DFT results

| Formula | Space group | Case | measured | Theory | Remark | Result |
|---|---|---|---|---|---|---|
| lead(IV) oxide | C2/m | +3% uniaxial strain along [010] | unstrained PbO2 (P42/mnm): highest zone-centre phonon 653 cm⁻¹ (Raman) | PET-OMat-S (machine-learned potential) | without LO-TO splitting | top optical phonon 569 cm⁻¹ |
| V3Pd2 | I4/mmm | - | - | r²SCAN | - | density 8.740 g/cm³; mean distance to the nearest neighbour 2.566 Å; lattice constant a 2.980 Å; lattice constant c 15.65 Å; mean distance from the Pd site to its 13 nearest neighbours 2.821 Å |
| Be2Ge2P3Sb | C2 | - | - | PBEsol | doubtful: the gap is so narrow that the bands may be inverted | hole mass (harmonic mean over directions) 0.195 m_e |
| Ta2MoPd | P4/mmm | - | - | r²SCAN | - | resistivity times mean free path, ρλ (in the basal plane) 9.446 10⁻¹⁶ Ω m²; resistivity times mean free path, ρλ (along c) 7.841 10⁻¹⁶ Ω m² |
| Ta2W2Al | I4/mmm | - | - | HSE06 | without LO-TO splitting | top optical phonon 318 cm⁻¹ |
| GaAl4N5 | I4/m | at 16 GPa | - | r²SCAN | without LO-TO splitting | top optical phonon 770 cm⁻¹ |
| RbIrS2 | R3m | - | - | PBEsol | - | mean electron mass 0.42 electron masses |
| HfVGa | P4/nmm | - | - | HSE06 | - | volume 16.8 Å³ per atom |
| tetragonal PTO | P4mm | - | volume 12.66 Å³/atom (90 K, diffraction) | MACE-MPA-0+D3(BJ) (machine-learned potential) | - | volume 13.5 Å³ per atom |
| γ-TiCu | - | +3% biaxial strain in the (110) plane | - | LDA | - | lowest optical phonon at the zone centre (negative if imaginary) 162.1 cm⁻¹ |
| SrPbCl2I2 | P-1 | - | - | HSE06 | - | computed smallest direct gap 3.946 eV |
| cadmium(II) oxide | F-43m | at 9 GPa | CdO (rocksalt, Fm-3m) at ambient pressure: highest zone-centre phonon 262 cm⁻¹ (infrared measurements) | PBEsol | without LO-TO splitting | top optical phonon 390 cm⁻¹ |
| In5As2Sb3 | R3m | - | - | MACE-MPA-0 (machine-learned potential) | - | lowest optical phonon at the zone centre (negative if imaginary) 25.92 cm⁻¹ |
| ZrPtS3Te | P3m1 | +1% biaxial strain in the (0001) plane, other dimensions held | - | HSE06+D3(BJ) | - | computed smallest direct gap 0.855 eV; energy relative to the unstrained cell 2.417 meV/atom; mean in-plane stress, positive in tension 1.830 GPa |
| Zr6Ta3Ir2Rh | Cmmm | +0.75% biaxial strain in the (100) plane | - | r²SCAN | - | lowest optical phonon at the zone centre (negative if imaginary) -27.15 cm⁻¹ |
| Mg2Sn2P3As | C2 | - | - | HSE06 | - | lattice constant a 13.01 Å; lattice constant b 5.926 Å; lattice constant c 5.962 Å; density 3.683 g/cm³; mean distance to the nearest neighbour 2.534 Å; β of the conventional cell 117.1 ° |
| FrCsAg2Te2 | P-3m1 | - | - | PBEsol | - | computed smallest direct gap 0.438 eV |
| Sc3VO4Br4 | Fmm2 | at 6 GPa | - | r²SCAN+D3(BJ) | - | lowest optical phonon at the zone centre (negative if imaginary) 52.08 cm⁻¹ |
| MnIr3 | P4/mmm | - | - | LDA (VWN) | not the ground state | net moment 0.00 μB per atom |
| Au4Pb4BiSb3 | P-43m | - | - | PET-OMAD-S (machine-learned potential) | - | energy of formation -0.04 eV per atom |
| InGa6P5As2 | R3m | - | - | PET-OMat-S (machine-learned potential) | - | lowest optical phonon at the zone centre (negative if imaginary) 33.10 cm⁻¹ |
| InAlN2 | P3m1 | -1.6% uniaxial strain along [1-100] | Al0.5In0.5N (alloy, wurtzite, P63mc): optical gap 2.56 eV (film, sputtered on sapphire, degenerate n-type 10^20-10^21 cm-3, Burstein-Moss shifted) | DD-r²SCANH | - | computed smallest direct gap 2.336 eV |
| Mg2Cd3SeS4 | Cm | - | - | SCAN+rVV10 | - | hole mass (harmonic mean over directions) 0.508 m_e |
| SrLiBi | I4_1md | - | - | HISS | - | computed band gap 0.89 eV |
| CdHg4STe4 | Imm2 | - | - | SOGGA11 | doubtful: the gap is so narrow that the bands may be inverted | hole mass (harmonic mean over directions) 0.092 m_e |
| SrCa2Te3 | Immm | - | - | DD-r²SCANH | - | computed band gap 2.92 eV |
| CrB-type CaSi | Cmcm | -3% uniaxial strain along [100], other dimensions held | CaSi (Cmcm): highest zone-centre phonon 355.9 cm⁻¹ (film, micro-Raman at room temperature) | SevenNet-0 (machine-learned potential) | without LO-TO splitting | top optical phonon 300 cm⁻¹ |
| BaAgBr6 | R-3m | - | - | LDA | - | density of states within about 0.2 eV of the Fermi level 0.359 states/eV per atom |
| TiSn2S3Se3 | P3m1 | on the lattice of ZrSn2S3Se3 | - | TM | - | computed band gap 0.52 eV |
| stannite Cu2CdGeTe4 | - | +0.8% uniaxial strain along [001] | - | GW (G₀W₀@HSE06) | - | computed smallest direct gap 0.653 eV |
| Sn2Ge3 | Imma | - | - | PET-OMAD-S (machine-learned potential) | - | elastic Debye temperature 234.3 K |
| Al2B4As5P | Cm | - | - | r²SCAN | - | volume 16.2 Å³ per atom |